According to r²SCAN, potassium beryllium fluoride (KBe$_{2}$F$_{5}$) (space group C2, monoclinic) (+1% strain along [001], no Poisson relaxation) has a computed E$_{g}$ (direct) of 8.359 eV.

At the r²SCAN level, CdAlBSnO$_{6}$ (space group R3, rhombohedral) shows a computed E$_{g}$ (direct) of 2.752 eV.

At the LDA level, Ba2ZnHgO4 (space group P2/m) shows a computed E$_{g}$ (direct) of 2.671 eV.

According to HSE06+D3, As2SO2 (space group C2) (+4.5% biaxial strain in the (001) plane) has a computed E$_{g}$ (direct) of 3.839 eV, a direction-averaged hole mass m$_{h}$ (harmonic mean) of 1.175 m_e, a total energy per atom referenced to zero strain of 16.41 meV/atom and an average in-plane normal stress (+ tensile, − compressive) of 2.683 GPa.

At the HSE level, copper scandium sulfide (CuScS$_{2}$) (space group P$\bar{4}$m2, tetragonal) shows a computed E$_{g}$ (direct) of 3.102 eV and a median of the optical transition energies of 6.024 eV. Experiment gives CuScS2 (P3m1) a smallest direct gap of 2.3 eV (optical absorption).

At the B3LYP level, C20H10N4S2 (space group P-1) (at 3 GPa) shows a computed E$_{g}$ (direct) of 1.646 eV.

According to GW (G₀W₀@r2SCAN), LiCsTeBr$_{4}$Cl$_{2}$ (space group C2, monoclinic) (pressure: 8 GPa) has a computed E$_{g}$ (direct) of 3.614 eV.

At the evGW0@r2SCAN level, chalcopyrite GaAgS$_{2}$ (under biaxial strain of -1.6% in the (100) plane) shows a computed E$_{g}$ (direct) of 2.449 eV. Measurements on unstrained GaAgS2 (I-42d) find a band gap of 2.64 eV (300 K, direct, absorption).

According to DD-r2SCANH, ZnAl2O4 spinel (space group Fd-3m) (-0.5% uniaxial strain along [110]) has a computed E$_{g}$ (direct) of 7.524 eV.

At the r2SCAN+rVV10 level, BaAs2Cl8 (space group C2/m) shows a computed E$_{g}$ (direct) of 3.231 eV.

According to r²SCAN, rhombohedral LaGaO3 (space group R-3c) (at 1.5 GPa) has a computed E$_{g}$ (direct) of 4.626 eV. Measurements on LaGaO3 (orthorhombic perovskite, Pnma) at ambient pressure find a band gap of 4.4 eV.

At the DSH level, CClN (space group P4/nmm, tetragonal) shows a computed E$_{g}$ (direct) of 10.27 eV.